Computed values

Nb substituting for Ti (next to 1 Pd and 13 Ti) in Ti$_4$Pd [I4/mmm, no. 139] (substitution level 1/20) was studied in r²SCAN+SOC (remark: doubtful: it includes the strain energy of another functional's geometry), where its substitution energy E$_{sub}$ equals -0.20 eV.
MgAg$_2$GeSe$_4$ [I-4, no. 82] was studied in r2SCAN meta-GGA, where its elastic tensor component C$_{13}$ equals 45.68 GPa, its elastic tensor component C$_{33}$ equals 61.00 GPa, its elastic tensor component C$_{44}$ equals 18.08 GPa, its ν (Hill average) equals 0.375, its polycrystalline longitudinal sound velocity equals 3.730 km s⁻¹ and its polycrystalline shear wave velocity equals 1.668 km s⁻¹.
an ordered Cd$_{0.5}$Zn$_{0.5}$O(100) slab [Pna2$_1$, no. 33] (8.8-Å-thick slab) was studied in HISS, where its ionization energy equals 6.75 eV.
a ThPt$_2$(001) slab [I4/mmm, no. 139] (14.3-Å-thick slab) was studied in HSE06 hybrid DFT, where its calculated band gap equals 0.00 eV. When bulk ThPt2 (I4/mmm) is measured, the band gap is 0 eV (metallic, no gap).